| formula | symmetry | system | method | remark | result | experiment |
|---|---|---|---|---|---|---|
| BiInSeTe$_{2}$ | - | atomically thin sheet, two layers, parallel, Te over In | PBE+D3(BJ) | - | computed direct band gap 0.553 eV | - |
| PtPdTe$_{2}$Se$_{2}$ | P2/m | 1 + 1 superlattice | r²SCAN | - | density of states within about 0.4 eV of the Fermi energy 0.381 states/eV per atom | - |
| AgLi$_{2}$Sb | Fm$\bar{3}$m | - | r2SCAN+D3(BJ) | doubtful: the cell's symmetry or starting geometry may have kept it from a lower structure | density of states within about 0.4 eV of the Fermi energy 0.209 states/eV per atom | - |
| SnS$_{2}$ | - | atomically thin sheet, two layers, parallel, S over a deeper S | r2SCAN+D3(BJ) | - | EA 5.15 eV | - |
| BiSbSe$_{2}$Te | - | atomically thin sheet, two layers, turned 180°, Se over Se | PBEsol+D3 | doubtful: it includes the strain energy of another functional's geometry | interlayer binding energy of the bilayer 0.213 J m⁻² | - |
| Co$_{2}$PdPtNi$_{4}$ | P2/m | 1 + 1 superlattice | PW91 | - | density of states within about 0.4 eV of the Fermi energy 1.312 states/eV per atom; DOS spin polarization near E$_{F}$ -65.07 %; highest spin moment of any atom 1.824 μ_B | - |
| Sb$_{2}$Se$_{2}$Te | - | atomically thin sheet, two layers, parallel, Se over Te | DFT-LDA | - | ionization potential (IP) 5.33 eV | - |
| Mn$_{2}$CuCoSn$_{2}$ | P$\bar{6}$m2 | - | GGA-PBE | - | density of states within about 0.4 eV of the Fermi energy 0.720 states/eV per atom; DOS spin polarization near E$_{F}$ -38.34 %; highest spin moment of any atom 3.304 μ_B | - |
| VCr | P4/mmm | 3 + 3 superlattice | DFT-LDA | - | density of states within about 0.4 eV of the Fermi energy 0.818 states/eV per atom | - |
| 2H-WSe$_{2}$ | - | - | PET-OMat-S+D3(BJ) (machine-learned potential) | - | elastic modulus C$_{44}$ 16.69 GPa; ν (Hill average) 0.233 | WSe2 (2H, P63/mmc): C44 18.6 GPa (few layers, 300 K, Raman spectroscopy with linear chain analysis) |
| ordered KCl$_{0.5}$I$_{0.5}$ | C2/m | - | DFT-LDA | - | average distance between Cl and its 6 nearest neighbours 3.118 angstrom | - |
| face-centered cubic Ag | - | - | r2SCAN+rVV10 | - | computed energy gap 0.00 eV | band gap 0 eV (a metal, no gap) |
| ordered Ga$_{0.5}$Al$_{0.5}$Sb | R3m | - | GGA-PBE | - | formation energy from the elements -0.17 eV atom⁻¹ | - |
| Ti2Nb2Si3Pd | Pmmm | - | GGA-PBEsol | - | density 6.625 g/cc; mean NN distance 2.606 angstrom; lattice parameter along the a axis 3.561 angstrom; lattice constant b 4.261 angstrom; unit-cell parameter c 7.802 angstrom; average distance between Nb and its 12 nearest neighbours 2.770 angstrom | - |
| HfZrVN3 | P3m1 | - | GGA-PBE | doubtful | lattice parameter along the a axis 3.163 angstrom; unit-cell parameter c 7.553 angstrom; density 9.200 g/cc; mean NN distance 2.190 angstrom; average distance between V and its 6 nearest neighbours 2.154 angstrom | - |
| Mg$_{2}$RbAgF$_{6}$ | P4/mmm | 1 + 1 superlattice | WC | - | orientationally averaged effective hole mass (harmonic average) 3.038 m₀ | - |